Computed values

Calculations on trigonal intermetallic NiAgIn (P3m1) (+2% uniaxial deformation along [1-100]) with CHGNet 0.3.0 (machine-learned potential) yield a volume of 16.6 A^3/atom. When FeN (F-43m) is measured, the volume is 9.99 Å³/atom (diffraction). Calculations on γ''-iron mononitride with r2SCAN yield a volume of 9.3 A^3/atom. With MACE-MPA-0 (machine-learned potential), we obtain for monoclinic intermetallic Ta4Co7Cu (C2/m) (+0.5% (100) biaxial strain) a volume of 12.9 A^3/atom. Measurements on Ag2O (Pn-3m) find a volume of 17.98 Å³/atom (diffraction). Calculations on cuprite-type silver oxide with PET-OMat-S (machine-learned potential) yield a volume of 18.6 A^3/atom.